{"compound": "WMoO6", "space_group": "P4/mmm", "method": "vdW-DF-cx", "volume per atom [Å³ per atom]": 13.9}
{"compound": "TlCdVF7", "space_group": "Cmcm", "method": "PBE+U", "formation energy per atom [eV atom⁻¹]": -2.68}
{"compound": "Mg7La", "space_group": "P4/mmm", "system": "-2% biaxial strain in the (001) plane", "method": "PBE+SOC", "remark": "doubtful: it includes the strain energy of another functional's geometry", "E_strained − E_unstrained [meV per atom]": 5.940}
{"compound": "HfZr3Ti2N6", "space_group": "P-3m1", "system": "+3% uniaxial strain along [11-20]", "method": "LAK", "density of states within about 0.4 eV of the Fermi energy [states/eV per atom]": 0.337}
{"compound": "MgCu4Sn", "space_group": "F-43m", "system": "+2% uniaxial strain along [110]", "method": "PET-OMat-S (machine-learned potential)", "E_strained − E_unstrained [meV per atom]": 2.447, "uniaxial tensile stress (negative in compression) [GPa]": 2.607}
{"compound": "InBN2", "space_group": "Pmn21", "method": "GW (G₀W₀@PBE)", "calculated direct band gap [eV]": 1.954}
{"compound": "Ca2NiSi2O7", "space_group": "P-421m", "method": "r²SCAN", "largest single-site spin moment (m_max) [μ_B]": 1.640}
{"compound": "BPO4", "space_group": "P1", "method": "LDA", "calculated band gap [eV]": 5.48}
{"compound": "NaInO2 (sodium indate)", "space_group": "R-3m", "system": "-1% uniaxial strain along [11-20]", "method": "LAK", "CBM effective mass [m_e]": 0.30}
{"compound": "MgMnO2", "space_group": "P3m1", "method": "PBE", "remark": "not the ground state", "unit-cell parameter a [Å]": 3.347, "length of lattice vector c [Å]": 5.340, "mass per unit volume [g/cc]": 3.566, "average distance from each atom to its closest neighbor [Å]": 2.014}
{"compound": "Ti3MoAl8", "space_group": "Imm2", "method": "PET-OMat-S (machine-learned potential)", "lowest zone-center optical phonon frequency (negative if imaginary) [1/cm]": 101.9}
{"compound": "Cd2AsI", "space_group": "P3m1", "method": "r2SCAN+rVV10", "G_H [GPa]": 8.49, "polycrystalline Young's modulus (Hill) [GPa]": 23.24, "C11 [GPa]": 63.56, "C12 [GPa]": 36.93, "C13 [GPa]": 11.14}
{"compound": "CaMgCl4", "space_group": "P2/m", "method": "HSE06", "remark": "doubtful: it includes the strain energy of another functional's geometry", "energy relative to the P-3m1 ordering [meV per atom]": -16.77}
{"compound": "NiAuAg6In4", "space_group": "Cm", "system": "+1% biaxial strain in the (010) plane", "method": "r²SCAN", "longest center-to-vertex distance in the In coordination polyhedron [Å]": 3.277, "out-of-plane strain normal to (010) [%]": -1.074}
{"compound": "Cu2SiO4", "space_group": "I41/amd", "method": "MACE-MPA-0 (machine-learned potential)", "remark": "doubtful: it relaxed to a cell whose proportions differ from the given one's by over 8%", "formation energy per atom [eV atom⁻¹]": -1.55}
{"compound": "CuMnSb", "space_group": "I-4m2", "method": "revTPSS", "total magnetic moment per atom [Bohr magnetons per atom]": 0.00}
{"compound": "GeBi3SbS7", "space_group": "P3m1", "method": "LDA", "calculated direct band gap [eV]": 0.162}
{"compound": "cubic Laves phase yttrium dialuminide", "system": "+1% biaxial strain in the (001) plane", "method": "PET-MAD-S 1.6 (machine-learned potential)", "E_strained − E_unstrained [meV per atom]": 2.164, "average in-plane normal stress (+ tensile, − compressive) [GPa]": 1.708}
{"compound": "TaWNbP3", "space_group": "P3m1", "method": "LDA", "volume per atom [Å³ per atom]": 14.9}
{"compound": "NbOCl3", "space_group": "P42/mnm", "system": "-2.4% biaxial strain in the (001) plane", "method": "r2SCAN+D3(BJ)", "E_strained − E_unstrained [meV per atom]": 3.798, "average in-plane normal stress (+ tensile, − compressive) [GPa]": -0.987}
{"compound": "La2YAlO6", "space_group": "P3m1", "method": "PBEsol", "volume per atom [Å³ per atom]": 13.7}
{"compound": "Mn3Co6Ga2Sn", "space_group": "P-3m1", "system": "-2.4% uniaxial strain along [0001]", "method": "CHGNet 0.3.0 (machine-learned potential)", "E_strained − E_unstrained [meV per atom]": 3.167, "uniaxial tensile stress (negative in compression) [GPa]": -3.688}
{"compound": "Ru2Cu3", "space_group": "R-3m", "method": "PBEsol", "density of states within about 0.2 eV of the Fermi energy [states/eV per atom]": 0.769}
{"compound": "Hf2Ni3Si4", "space_group": "Cmce", "method": "PBE", "longest center-to-vertex distance in the Si coordination polyhedron [Å]": 2.815}
{"compound": "PdNiGe2", "space_group": "P21/m", "system": "+3% biaxial strain in the (010) plane, other dimensions held", "method": "CHGNet 0.3.0 (machine-learned potential)", "E_strained − E_unstrained [meV per atom]": 12.57, "average in-plane normal stress (+ tensile, − compressive) [GPa]": 4.898}
{"compound": "Ba2GdSbO6", "space_group": "Fm-3m", "method": "PBE+U", "formation energy per atom [eV atom⁻¹]": -3.07}
{"compound": "Pb2ZrSnO6", "space_group": "P4mm", "method": "SevenNet-l3i5 (machine-learned potential)", "formation energy per atom [eV atom⁻¹]": -1.90}
{"compound": "TiCrN2", "space_group": "P3m1", "system": "-1.5% uniaxial strain along [0001]", "method": "PBE", "volume per atom [Å³ per atom]": 11.4}
{"compound": "PbSnO3 (lead metastannate)", "space_group": "P4mm", "method": "LDA", "calculated band gap [eV]": 1.52, "expt.": "PbSnO3 (Fd-3m): band gap = 2.8 eV (powder, UV-vis diffuse reflectance)"}
{"compound": "ScInC3N6", "space_group": "R3c", "method": "PBEsol", "volume per atom [Å³ per atom]": 13.8}
{"compound": "Nb3Mn8Al", "space_group": "P3m1", "system": "-3% biaxial strain in the (0001) plane", "method": "PBEsol", "density of states within about 0.4 eV of the Fermi energy [states/eV per atom]": 1.181}
{"compound": "Pd3Fe", "space_group": "Pmmn", "method": "vdW-DF", "total magnetic moment per atom [Bohr magnetons per atom]": 1.02, "expt.": "Pd3Fe (Pm-3m): saturation moment per atom = 1.09 μB (experimental moment per formula unit)"}